First-principles data

formula  symmetry  system  method  remark  result  lab value
tetragonal SrPbZr2O6  P4/mmm, no. 123  -  GGA-PBEsol  -  volume 14.1 Å³/atom  -
orthorhombic ZrNb2Co2Pd7  Pmmn, no. 59  -  GGA-PBE  -  calculated gap between filled and empty bands at the mesh's k-points, which can be wider than the band gap (0 if under 0.1 eV) 0.00 eV  -
monoclinic Au  C2/m, no. 12  -  GGA-PBEsol  -  volume 17.0 Å³/atom  Au (Fm-3m): volume = 16.88 Å³/atom (293 K, diffraction)
tetragonal Al2O2Se  I4/mmm, no. 139  -  DFT-LDA  without LO-TO splitting  highest zone-center phonon frequency 738 cm-1  -
trigonal BaSrCd4As4  P-3m1, no. 164  pressure: 1 GPa  PBE0@PBE  -  calculated smallest direct gap 1.470 eV  -
orthorhombic LuOH  Fddd, no. 70  pressure: 9 GPa  GGA-PBE  -  lattice constant b 8.126 Å; lattice constant c 10.27 Å; density 8.591 g/cm³; mean distance to the nearest neighbour 2.101 Å; mean distance from the Lu site to its 6 nearest neighbours 2.139 Å  -
tetragonal RuNiSi4  P4/mmm, no. 123  -  AM05  -  density of states within about 0.2 eV of the Fermi level 0.344 states/eV per atom  -
rhombohedral InGa2AlO6  R3, no. 146  -  GGA-PBE  doubtful  hole mass (harmonic mean over directions) 1.500 m_e  -
AgCu2Sn  Pm  +2.4% uniaxial strain along [001]  PET-OMAD-S (machine-learned potential)  -  energy relative to the unstrained cell 1.537 meV/atom; uniaxial stress, positive in tension 1.301 GPa  -
bct Sn  I4/mmm, no. 139  I4/mmm before relaxation  GFN1-xTB (tight binding)  doubtful: it relaxed to a cell whose proportions differ from the given one's by over 8%  volume 19.8 Å³/atom  volume = 29.51 Å³/atom (diffraction)
cubic V3Al2N  P4_132, no. 213  (001)-plane biaxial strain: +3%, cell clamped out of plane  MACE-MPA-0 (machine-learned potential)  -  energy relative to the unstrained cell 31.89 meV/atom; mean in-plane stress, positive in tension 13.01 GPa  -
tetragonal ZrSe2  P4_2/nmc, no. 137  -  LDA (VWN)  -  calculated smallest direct gap 0.420 eV  ZrSe2 (P-3m1): smallest direct gap = 1.61 eV